{"formula": "Er3NiSi3", "sg": "C2/m, monoclinic", "xc": "r2SCAN, at 300 K with vibrations", "r2SCAN volume at room temperature including vibrational effects [Å3/atom]": 19.16}
{"formula": "BeAl2S4", "sg": "I-42m, tetragonal", "xc": "r2SCAN, at 300 K with vibrations", "r2SCAN volume at room temperature including vibrational effects [Å3/atom]": 19.39}
{"formula": "CsCu5S3", "sg": "Pmma", "xc": "r2SCAN, at 300 K with vibrations", "r2SCAN volume at room temperature including vibrational effects [Å3/atom]": 19.25, "observed": "volume = 18.95 Å³/atom (diffraction)"}
{"formula": "LiNbTe2", "sg": "P6_3/mmc, hexagonal", "xc": "r2SCAN, at 300 K with vibrations", "r2SCAN volume at room temperature including vibrational effects [Å3/atom]": 23.35}
{"formula": "Ca3ErGa2", "sg": "Pmc21", "xc": "r2SCAN, at 300 K with vibrations", "r2SCAN volume at room temperature including vibrational effects [Å3/atom]": 28.07}
{"formula": "YIn2", "sg": "Imma, orthorhombic", "xc": "r2SCAN, at 300 K with vibrations", "r2SCAN volume at room temperature including vibrational effects [Å3/atom]": 26.03}
{"formula": "LiPd2Ga3", "sg": "P-3m1, trigonal", "xc": "r2SCAN, at 300 K with vibrations", "r2SCAN volume at room temperature including vibrational effects [Å3/atom]": 14.72}
{"formula": "MoAlSi", "sg": "P3_212, trigonal", "xc": "r2SCAN, at 300 K with vibrations", "r2SCAN volume at room temperature including vibrational effects [Å3/atom]": 14.28}
{"formula": "gadolinium fluoride", "sg": "P6_3/m, hexagonal", "xc": "r2SCAN, at 300 K with vibrations", "r2SCAN volume at room temperature including vibrational effects [Å3/atom]": 14.33}
{"formula": "BaMg2Ge2O7", "sg": "Cmcm, orthorhombic", "xc": "r2SCAN, at 300 K with vibrations", "r2SCAN volume at room temperature including vibrational effects [Å3/atom]": 15.28}
{"formula": "Li2Si2O5", "sg": "Ccc2", "xc": "r2SCAN, at 300 K with vibrations", "r2SCAN volume at room temperature including vibrational effects [Å3/atom]": 11.45, "observed": "volume = 11.23 Å³/atom (293 K, diffraction)"}
{"formula": "Mg3Rh4As", "sg": "Im-3m, cubic", "xc": "r2SCAN, at 300 K with vibrations", "r2SCAN volume at room temperature including vibrational effects [Å3/atom]": 14.37}
{"formula": "ErMgGa", "sg": "P-62m, hexagonal", "xc": "r2SCAN, at 300 K with vibrations", "r2SCAN volume at room temperature including vibrational effects [Å3/atom]": 22.07}
{"formula": "Na2CdSiSe4", "sg": "I-42m, tetragonal", "xc": "r2SCAN+rVV10, at 300 K with vibrations", "r2SCAN volume at room temperature including vibrational effects [Å3/atom]": 23.97}
{"formula": "SrBiO2I", "sg": "Cmcm, orthorhombic", "xc": "r2SCAN, at 300 K with vibrations", "r2SCAN volume at room temperature including vibrational effects [Å3/atom]": 23.75, "observed": "volume = 22.80 Å³/atom (diffraction)"}
{"formula": "LuCrB4", "sg": "Pbam", "xc": "r2SCAN, at 300 K with vibrations", "r2SCAN volume at room temperature including vibrational effects [Å3/atom]": 9.52}